Simulation summary

compound  symmetry  system  method  result  lab value
tetragonal MgZr<sub>2</sub>Rh  P4mm  at 6 GPa  r²SCAN  unit-cell edge length a 3.206 angstrom; lattice parameter c 7.240 angstrom; calculated density 6.911 g/cm3; average nearest-neighbor distance 2.812 angstrom  -
trigonal InGa<sub>7</sub>Se<sub>6</sub>S<sub>2</sub>  P3m1  +2% [11-20] uniaxial strain  r²SCAN+D3(BJ)  unit-cell edge length a 3.746 angstrom; lattice parameter c 31.97 angstrom; calculated density 4.816 g/cm3; average nearest-neighbor distance 2.443 angstrom; shortest Ga–neighbor distance in the first coordination shell 2.370 angstrom; maximum distance from Ga to its first-shell neighbors 2.607 angstrom  -
trigonal La<sub>2</sub>AgIn<sub>3</sub>  P3m1  at 3 GPa  r²SCAN  unit-cell edge length a 4.862 angstrom; lattice parameter c 7.781 angstrom; calculated density 7.611 g/cm3; average nearest-neighbor distance 2.998 angstrom; shortest In–neighbor distance in the first coordination shell 2.847 angstrom; maximum distance from In to its first-shell neighbors 3.737 angstrom  -
In5GaAs3PSb2  P1  +2.4% biaxial strain in the (010) plane  r²SCAN  unit-cell edge length a 6.298 angstrom; length of lattice vector b 5.999 angstrom; lattice parameter c 9.942 angstrom; calculated density 5.325 g/cm3; average nearest-neighbor distance 2.607 angstrom; shortest Ga–neighbor distance in the first coordination shell 2.447 angstrom  -
Al5P3As2  Imm2  at 1 GPa  r²SCAN  unit-cell edge length a 3.913 angstrom; length of lattice vector b 19.55 angstrom; lattice parameter c 5.529 angstrom; calculated density 2.965 g/cm3; average nearest-neighbor distance 2.378 angstrom; shortest As–neighbor distance in the first coordination shell 2.429 angstrom  -
trigonal MgCd<sub>3</sub>SeTe<sub>3</sub>  P3m1  -  HSE  unit-cell edge length a 4.550 angstrom; lattice parameter c 14.87 angstrom; calculated density 5.129 g/cm3; average nearest-neighbor distance 2.759 angstrom; shortest Cd–neighbor distance in the first coordination shell 2.665 angstrom; maximum distance from Cd to its first-shell neighbors 2.848 angstrom  -
trigonal Hf<sub>2</sub>CoCuGe<sub>2</sub>  P3m1  -  r²SCAN  unit-cell edge length a 4.090 angstrom; lattice parameter c 6.482 angstrom; calculated density 11.05 g/cm3; average nearest-neighbor distance 2.497 angstrom  -
LuPd2Au  C2/m  -  r²SCAN  unit-cell edge length a 5.881 angstrom; length of lattice vector b 5.879 angstrom; lattice parameter c 3.974 angstrom; calculated density 14.14 g/cm3; average nearest-neighbor distance 2.875 angstrom; mean separation ⟨d⟩ between gold and its 12 closest neighbors 2.897 angstrom  -
trigonal ScAl<sub>3</sub>N<sub>4</sub>  P3m1  -0.5% isotropic strain within the (0001) plane  r²SCAN  unit-cell edge length a 3.179 angstrom; lattice parameter c 10.32 angstrom; calculated density 3.344 g/cm3; average nearest-neighbor distance 1.911 angstrom; shortest N–neighbor distance in the first coordination shell 1.882 angstrom; maximum distance from N to its first-shell neighbors 2.162 angstrom  -
monoclinic Cu<sub>3</sub>In<sub>2</sub>AlO<sub>6</sub>  C2/m  -  r²SCAN  unit-cell edge length a 5.461 angstrom; length of lattice vector b 9.477 angstrom; lattice parameter c 6.006 angstrom; calculated density 6.099 g/cm3; average nearest-neighbor distance 1.902 angstrom; conventional unit cell angle β 107.9 °  -
tetragonal BaAgSn<sub>3</sub>  I4mm  -  GGA-PBEsol  unit-cell edge length a 4.994 angstrom; lattice parameter c 11.23 angstrom; calculated density 7.133 g/cm3; average nearest-neighbor distance 2.938 angstrom  -
orthorhombic LaScO<sub>3</sub>  -  -1.2% [010] uniaxial strain  r²SCAN  unit-cell edge length a 5.815 angstrom; length of lattice vector b 8.000 angstrom; lattice parameter c 5.698 angstrom; calculated density 5.810 g/cm3; average nearest-neighbor distance 2.152 angstrom; shortest Sc–neighbor distance in the first coordination shell 2.087 angstrom  LaScO3 (Pnma): a = 5.791, b = 8.095, c = 5.68 Å (diffraction, on the paper's own axes); unstrained LaScO3 (perovskite, Pnma): density = 5.786 g/cm³ (from unit-cell volume)
monoclinic TaNbPt<sub>2</sub>Pd<sub>8</sub>  C2/m  -  r²SCAN  unit-cell edge length a 7.870 angstrom; length of lattice vector b 7.950 angstrom; lattice parameter c 6.179 angstrom; calculated density 13.73 g/cm3; average nearest-neighbor distance 2.734 angstrom; conventional unit cell angle β 108.6 °  -
monoclinic Ag<sub>3</sub>Cd<sub>2</sub>BiO<sub>6</sub>  C2/m  -2% isotropic strain within the (010) plane  r²SCAN  unit-cell edge length a 5.718 angstrom; length of lattice vector b 10.37 angstrom; lattice parameter c 6.553 angstrom; calculated density 7.661 g/cm3; average nearest-neighbor distance 2.085 angstrom; shortest Bi–neighbor distance in the first coordination shell 2.101 angstrom  -
hexagonal K<sub>2</sub>NaBi  P6<sub>3</sub>/mmc  -3% isotropic strain within the (0001) plane  HSE  unit-cell edge length a 5.555 angstrom; lattice parameter c 11.40 angstrom; calculated density 3.381 g/cm3; average nearest-neighbor distance 3.458 angstrom; shortest K–neighbor distance in the first coordination shell 3.709 angstrom; maximum distance from K to its first-shell neighbors 3.837 angstrom  -
FeGe2  I4/mcm  -1.6% uniaxial strain along [001]  r²SCAN  unit-cell edge length a 5.941 angstrom; lattice parameter c 4.830 angstrom; calculated density 7.835 g/cm3; average nearest-neighbor distance 2.506 angstrom; shortest Fe–neighbor distance in the first coordination shell 2.415 angstrom; maximum distance from Fe to its first-shell neighbors 2.552 angstrom  unstrained FeGe2 (I4/mcm): a = 5.899, c = 4.941 Å (diffraction); unstrained FeGe2 (tetragonal, I4/mcm): density = 7.7 g/cm³
tetragonal MgCdGe<sub>2</sub>As<sub>4</sub>  I-4  -  HSE  unit-cell edge length a 5.974 angstrom; lattice parameter c 11.21 angstrom; calculated density 4.829 g/cm3; average nearest-neighbor distance 2.490 angstrom; shortest Mg–neighbor distance in the first coordination shell 2.615 angstrom; maximum distance from Mg to its first-shell neighbors 2.615 angstrom  -
tetragonal Al<sub>6</sub>P<sub>5</sub>As  P-4m2  +0.8% [001] uniaxial strain  r²SCAN  unit-cell edge length a 3.885 angstrom; lattice parameter c 16.64 angstrom; calculated density 2.591 g/cm3; average nearest-neighbor distance 2.382 angstrom; shortest As–neighbor distance in the first coordination shell 2.433 angstrom; maximum distance from As to its first-shell neighbors 2.433 angstrom  -
monoclinic AgP<sub>2</sub>  P2<sub>1</sub>/c  -1% isotropic strain within the (100) plane  r²SCAN  unit-cell edge length a 6.262 angstrom; length of lattice vector b 5.034 angstrom; lattice parameter c 7.765 angstrom; calculated density 5.025 g/cm3; average nearest-neighbor distance 2.291 angstrom; shortest P–neighbor distance in the first coordination shell 2.191 angstrom  AgP2 (P21/c): a = 6.217, b = 5.059, c = 7.806 Å (on the paper's own axes); unstrained AgP2 (P21/c): density = 5.01 g/cm³
orthorhombic PtSiGe  Pmn2<sub>1</sub>  -  r²SCAN  unit-cell edge length a 2.889 angstrom; length of lattice vector b 5.695 angstrom; lattice parameter c 6.136 angstrom; calculated density 9.731 g/cm3; average nearest-neighbor distance 2.425 angstrom  -
delafossite CuAlO<sub>2</sub>  R-3m  -  r²SCAN  unit-cell edge length a 2.845 angstrom; lattice parameter c 16.94 angstrom; calculated density 5.140 g/cm3; average nearest-neighbor distance 1.872 angstrom; shortest O–neighbor distance in the first coordination shell 1.861 angstrom; maximum distance from O to its first-shell neighbors 1.904 angstrom  a = 2.852, c = 16.83 Å (delafossite, powder X-ray diffraction), density = 5.06 g/cm³ (delafossite)
PtZr2S3Se3  P3m1  -  r²SCAN+rVV10  unit-cell edge length a 3.690 angstrom; lattice parameter c 17.40 angstrom; calculated density 5.751 g/cm3; average nearest-neighbor distance 2.551 angstrom  -
orthorhombic Cu<sub>6</sub>SnWSe<sub>4</sub>S<sub>4</sub>  Imm2  -  HSE  unit-cell edge length a 7.859 angstrom; length of lattice vector b 7.903 angstrom; lattice parameter c 11.15 angstrom; calculated density 5.411 g/cm3; average nearest-neighbor distance 2.336 angstrom; shortest W–neighbor distance in the first coordination shell 2.241 angstrom  -
orthorhombic HfNb<sub>3</sub>CN<sub>2</sub>  Imm2  -  r²SCAN  unit-cell edge length a 4.446 angstrom; length of lattice vector b 4.471 angstrom; lattice parameter c 8.804 angstrom; calculated density 9.435 g/cm3; average nearest-neighbor distance 2.161 angstrom  -
Ba3Zn2Sb4  C2/m  -  r²SCAN  unit-cell edge length a 17.91 angstrom; length of lattice vector b 4.789 angstrom; lattice parameter c 7.705 angstrom; calculated density 5.631 g/cm3; average nearest-neighbor distance 3.013 angstrom; conventional unit cell angle β 113.2 °  -
monoclinic Cs<sub>2</sub>PbBr<sub>4</sub>  C2/m  -1% isotropic strain within the (010) plane  r²SCAN  unit-cell edge length a 13.87 angstrom; length of lattice vector b 4.673 angstrom; lattice parameter c 9.506 angstrom; calculated density 4.705 g/cm3; average nearest-neighbor distance 3.212 angstrom; shortest Pb–neighbor distance in the first coordination shell 3.011 angstrom  -
CuAu-ordered GaAlN<sub>2</sub>  P-4m2  at 7.5 GPa  r²SCAN  unit-cell edge length a 3.106 angstrom; lattice parameter c 4.371 angstrom; calculated density 4.912 g/cm3; average nearest-neighbor distance 1.885 angstrom; shortest N–neighbor distance in the first coordination shell 1.870 angstrom; maximum distance from N to its first-shell neighbors 1.929 angstrom  -
tetragonal Li<sub>7</sub>O<sub>2</sub>Cl<sub>3</sub>  I4/mmm  at 6 GPa  r²SCAN  unit-cell edge length a 3.703 angstrom; lattice parameter c 19.75 angstrom; calculated density 2.293 g/cm3; average nearest-neighbor distance 2.007 angstrom; shortest O–neighbor distance in the first coordination shell 1.852 angstrom; maximum distance from O to its first-shell neighbors 1.880 angstrom  -
Zr5Co  P4/mmm  -  r²SCAN  unit-cell edge length a 3.223 angstrom; lattice parameter c 11.95 angstrom; calculated density 6.890 g/cm3; average nearest-neighbor distance 2.961 angstrom; shortest Zr–neighbor distance in the first coordination shell 2.755 angstrom; maximum distance from Zr to its first-shell neighbors 3.223 angstrom  -
tetragonal MoPd<sub>6</sub>Zn  P4/mmm  -  r²SCAN  unit-cell edge length a 3.885 angstrom; lattice parameter c 7.785 angstrom; calculated density 11.31 g/cm3; average nearest-neighbor distance 2.730 angstrom  -
rhombohedral CdAl<sub>4</sub>As<sub>4</sub>S  R3m  -  GGA-PBEsol  unit-cell edge length a 4.024 angstrom; lattice parameter c 49.47 angstrom; calculated density 3.965 g/cm3; average nearest-neighbor distance 2.429 angstrom; shortest Cd–neighbor distance in the first coordination shell 2.551 angstrom; maximum distance from Cd to its first-shell neighbors 2.568 angstrom  -
monoclinic Sb<sub>4</sub>O<sub>2</sub>S<sub>2</sub>TeSe  Cm  -2% [010] uniaxial strain  r²SCAN+D3(BJ)  unit-cell edge length a 11.55 angstrom; length of lattice vector b 4.019 angstrom; lattice parameter c 10.48 angstrom; calculated density 5.568 g/cm3; average nearest-neighbor distance 2.337 angstrom; shortest S–neighbor distance in the first coordination shell 2.432 angstrom  -